Simulation summary

HSE06 run on RuSeTe (P21/c) finished: computed smallest direct gap = 1.924 eV, hole mass (harmonic mean over directions) = 0.445 m_e
HSE06 run on Hf2N2Se (Immm) finished: computed smallest direct gap = 2.929 eV
HISS run on boron monoselenide (BSe) (Fmm2), 2D form, 4 monolayers finished: computed smallest direct gap = 4.290 eV
HSE06 run on SrTiF6 (R-3m), (11-20) surface, 7.2 Å film finished: computed smallest direct gap = 7.119 eV
PBEsol run on MgCd4Se5, (010) film, about 9 Å thick ({110} on the underlying cubic axes) finished: computed smallest direct gap = 1.602 eV
HSE06 run on ordered In0.4Ga0.6P0.4Sb0.6 (Cm) finished: computed smallest direct gap = 0.583 eV
TASK run on WMoSSe3 (Pmc21), sheet, 2 layers finished: computed smallest direct gap = 1.556 eV
PBEsol run on Rb2PtAs2(100) (Cmcm), film 6.6 angstroms in thickness finished: computed smallest direct gap = 0.239 eV
MS0 run on KTO (KTaO3) (R-3), (10-11) surface plane, film 13.6 angstroms in thickness finished: computed smallest direct gap = 4.791 eV; vs experiment: bulk KTaO3 (Pm-3m): smallest direct gap = 4.15 eV (295 K, spectroscopic ellipsometry)
mBEEF run on Th2N2Se(11-20) (P-3m1), film 6.0 angstroms in thickness finished: computed smallest direct gap = 1.849 eV
PBEsol run on RbNaZnS2 (C2/c) finished: computed smallest direct gap = 2.322 eV
r2SCAN run on Ga3PAs2(010) (Cc), film 11.8 angstroms in thickness finished: computed smallest direct gap = 1.607 eV
HISS run on Rb2NiAs2 (Cmcm) finished: computed smallest direct gap = 2.131 eV
MS-B86bl run on copper antimony disulfide (CuSbS2) (C2/c), (001) surface plane, film 8.0 angstroms in thickness finished: computed smallest direct gap = 0.369 eV; vs experiment: bulk CuSbS2 (phase not stated): smallest direct gap = 1.69 eV (4 K, optical absorption)
SOGGA run on Sn5S6(010) (C2/m), film 11.2 angstroms in thickness finished: computed smallest direct gap = 0.557 eV
HSE06 run on PbAl2ZrO6(10-10) (P-3m1), film 6.0 angstroms in thickness finished: computed smallest direct gap = 3.538 eV
HSE06 run on ordered Cd0.4Hg0.4Zn0.2S(010) (Cm), film 6.1 angstroms in thickness finished: computed smallest direct gap = 2.348 eV
r2SCAN+D4 run on CuInO3(11-20) (R3m), film 8.5 angstroms in thickness (remark: doubtful: the cells may differ in a second way, such as a distortion that only some of them made, so their differences needn't come from the stated change) finished: computed smallest direct gap = 0.361 eV
evGW0@r2SCAN run on SbSeCl (P63mc), sheet, 1 layer finished: computed smallest direct gap = 3.179 eV
r2SCAN run on KNaZnO2 (C2/c), (001) surface, 4.4 Å film finished: computed smallest direct gap = 2.277 eV
HSE06+D3 run on vanadyl phosphate (VPO5) (P4/nmm), 2D form, 2 monolayers finished: computed smallest direct gap = 3.501 eV, hole mass (harmonic mean over directions) = 1.569 m_e
HSE06 run on ordered Sc2S2.5Se0.5(010) (C2/m), film 3.7 angstroms in thickness finished: computed smallest direct gap = 2.677 eV
GW (G₀W₀@r2SCAN) run on RbTlS(110) (C2/m), film 8.4 angstroms in thickness finished: computed smallest direct gap = 3.067 eV
HSE06 run on KCuO2 (Cmcm) finished: computed smallest direct gap = 3.403 eV
MS1 run on NaAg2TlSe2(11-20) (P-3m1), film 8.9 angstroms in thickness finished: computed smallest direct gap = 0.917 eV
sX-LDA run on PbCd2STe2 (P3m1), (11-20) surface, 4.7 Å film finished: computed smallest direct gap = 2.482 eV
HISS run on ordered Ga0.6Al0.4P0.8Sb0.2 (R3m) finished: computed smallest direct gap = 1.056 eV, hole mass (harmonic mean over directions) = 0.228 m_e
HSE06 run on CsSnS3, film with its surfaces parallel to the (110) planes, about 7 Å thick, with tellurium in place of the outermost sulfur finished: computed smallest direct gap = 2.529 eV
HISS run on FeP4 (C2221) finished: computed smallest direct gap = 2.483 eV; vs experiment: FeP4 (monoclinic, P21/c): band gap = 0.32 eV (300 K, thermal gap, twice the resistivity activation energy, resistivity vs temperature)
HSE06 run on Cs2AgCuO4(010) (Amm2), film 5.2 angstroms in thickness finished: computed smallest direct gap = 3.196 eV
PBEsol+U run on MgCu2SiSe3Te(010) (Cm), film 4.1 angstroms in thickness finished: computed smallest direct gap = 1.731 eV
r2SCAN run on Ba2Sr2P2O(100) (I4/mmm), film 4.8 angstroms in thickness finished: computed smallest direct gap = 1.028 eV